DFT results

trigonal magnesium lead tin sulfide MgPbSnS3 (11-20) surface (P3m1), 7.9 Å film by LDA => electron affinity (EA) 3.65 eV
ZrNbCN (Pmm2), neutral Zr vacancy (next to 4 C and 2 N), 32-atom cell by r2SCAN => density of states N(E) averaged over approximately E_F ± 0.4 eV 0.292 states/eV per atom
orthorhombic cesium rubidium thallium antimonide CsRbTlSb (010) surface (Imm2), 12.4 Å film by optB88-vdW (remark: doubtful: it includes the strain energy of another functional's geometry) => specific surface energy 0.29 J/m2
rhombohedral ordered Mg0.2Hg0.8Te (010) surface (R3m), 4.6 Å film by PBEsol => calculated E_g 1.53 eV
monoclinic ordered Sn0.3Ge0.1Si0.6 (Cm) by GW (G₀W₀@r2SCAN) => calculated largest E_g near the Fermi energy 0.606 eV, calculated energy separation between the highest filled and lowest empty states 0.606 eV
Ge6Si3C (Cm), Bi substituting for Ge (site 3 of 6), 1 in 18 by r2SCAN+SOC (remark: doubtful: it includes the strain energy of another functional's geometry) => substitution energy 2.07 eV
tetragonal Ti-Ta-Ir compound Ti2TaIr (110) surface (P4/mmm), 6.5 Å film by v2-sregTM => work function φ 4.54 eV
Cs2NaFeCl6 double perovskite (Fm-3m) by HSE06 => highest spin magnetic moment among all atomic sites 4.197 Bohr magnetons; vs measured: ordered moment 3.4 μB (for Fe, 1.5 K, neutron powder diffraction)
tetragonal Sc-Ti-Al compound ScTiAl6 (P4/mmm), substitutional Si impurity at the Al site (next to 8 Al, 2 Sc and 2 Ti), 1 in 24 by r2SCAN-L => density of states N(E) averaged over approximately E_F ± 0.4 eV 0.447 states/eV per atom
VO2 (P-1), (100) surface, 4.6 Å film by MACE-MPA-0 (machine-learned potential) => specific surface energy 0.90 J/m2
rhombohedral potassium titanium sulfide KTiS2 (R-3m) by r2SCAN => volume per atom 20.5 Å³/atom
SrCa5Zn4 (P4/mmm) by PET-OMat-S (machine-learned potential) => K_0 24 GPa